DFT results

With PBE, we obtain for MnSe (R-3m) (+1% biaxial strain in the (0001) plane) a maximum local spin moment of 4.069 μ_B, a total energy per atom referenced to zero strain of 1.051 meV/atom and a mean in-plane stress (negative in compression) of 1.127 GPa.

Calculations on Ta7Fe6B2C6 (P6/m) with PBE yield a maximum local spin moment of 0.780 μ_B.

With HSE06, we obtain for CdMnSeTe (Cm) (-1.5% [100] uniaxial strain) a maximum local spin moment of 4.283 μ_B.

With r2SCAN, we obtain for RbCrSi3O8 (P-1) a maximum local spin moment of 2.830 μ_B.

Calculations on Ti3VO8 (C222) (-3% [100] uniaxial strain) with PBEsol+U yield a maximum local spin moment of 1.031 μ_B.

Calculations on Mg2VAlO5 (Cc) with PBE+U yield a maximum local spin moment of 1.880 μ_B.

With r2SCAN, we obtain for RbTiOSe (Pmm2) a maximum local spin moment of 0.862 μ_B.

With r2SCAN, we obtain for FeGa2Se4 (I-42m) a maximum local spin moment of 3.263 μ_B.

Calculations on Ba3ZrRuSnO9 (Amm2) with PBE (remark: doubtful) yield a maximum local spin moment of 1.396 μ_B.

With PBE, we obtain for CuAlCr4S8 (F-43m) (biaxially strained by +0.75% in the (001) plane) a maximum local spin moment of 2.674 μ_B, a total energy per atom referenced to zero strain of 0.879 meV/atom and a mean in-plane stress (negative in compression) of 1.056 GPa. Measurements on unstrained CuAlCr4S8 (F-43m) find an ordered moment of 2.2 μB (for Cr, 2 K, powder neutron diffraction).

With PBE, we obtain for Li3Mn14Ag (Cm) a maximum local spin moment of 3.200 μ_B.

With PBE+U, we obtain for CaLaCrO4 (Cmcm) a maximum local spin moment of 2.850 μ_B.

Calculations on a nanosheet of MnI2 (in the CrI2 lattice) with WC yield a maximum local spin moment of 4.515 μ_B.

With r2SCAN, we obtain for MnO2 (I4/m) (spins ferromagnetic) a maximum local spin moment of 2.879 μ_B. In the lab, MnO2 (P42/mnm) shows an ordered moment of 2.34 μB (for Mn).

With r2SCAN, we obtain for Na2Fe3PdO6 (R-3m) a maximum local spin moment of 3.670 μ_B.

With vdW-DF-cx, we obtain for CdCoF4 (Cmmm) a maximum local spin moment of 2.667 μ_B.

With PBE, we obtain for BaMn2Al9 (C2/c) a maximum local spin moment of 2.310 μ_B.

With r2SCAN, we obtain for Sr2Mn3CuO6 (Fmmm) a maximum local spin moment of 3.190 μ_B.

With vdW-DF-cx, we obtain for MnNiP2S6 (C2) a maximum local spin moment of 4.085 μ_B.

Calculations on VAlO3 (R3c) (magnetic ordering: ferromagnetic) with PBEsol yield a maximum local spin moment of 1.807 μ_B.

With r2SCAN, we obtain for Ca2HfMnO6 (Fm-3m) a maximum local spin moment of 2.780 μ_B.

Calculations on NiO (R-3m) with HSE06 yield a maximum local spin moment of 1.643 μ_B. When it is measured, the ordered moment is 2 μB (rhombohedral, for Ni, neutron diffraction).

Calculations on IrAg3N (Pm-3m) with PBE (remark: doubtful) yield a maximum local spin moment of 0.619 μ_B.

With LDA, we obtain for MnO (I-4m2) (biaxially strained by -1.5% in the (001) plane) a maximum local spin moment of 3.282 μ_B, a total energy per atom referenced to zero strain of 2.137 meV/atom and a mean in-plane stress (negative in compression) of -1.964 GPa. Experiment gives unstrained MnO (Fm-3m) an ordered moment of 5 μB (for Mn, neutron diffraction).

Calculations on RbMnTa2O7 (Pmc21) with r2SCAN yield a maximum local spin moment of 3.910 μ_B.

With r2SCAN, we obtain for Rb2Ni2Ta4O13 (C2/m) a maximum local spin moment of 1.690 μ_B.

With PBE, we obtain for CuCrO2 (R-3m) (at 6 GPa) (remark: doubtful) a maximum local spin moment of 1.698 μ_B. When CuCrO2 (R-3m) at ambient pressure is measured, the ordered moment is 2.8 μB (single crystal, for Cr, 5 K, neutron diffraction).

Calculations on τ-boride Ta2Co21B6 with PBE yield a maximum local spin moment of 1.610 μ_B.

With PBEsol, we obtain for Ba2FeSnO6 (P4/mmm) (-1.5% [001] uniaxial strain) a maximum local spin moment of 2.884 μ_B, a total energy per atom referenced to zero strain of 2.300 meV/atom and a uniaxial stress (tension positive) of -3.651 GPa.

With PW91, we obtain for a nanosheet of Ge2MoCrTe6 (in-plane uniaxial ε = +1%, ⊥ shortest lattice translation) a maximum local spin moment of 3.341 μ_B, a total energy per atom referenced to zero strain of 0.684 meV/atom and a σ_2D (uniaxial, tensile positive) of 0.510 N/m.

With r2SCAN, we obtain for MnNiP2O8 (P21/m) a maximum local spin moment of 3.120 μ_B.

Calculations on HfVO4 (P21/c) with PBE yield a maximum local spin moment of 0.999 μ_B.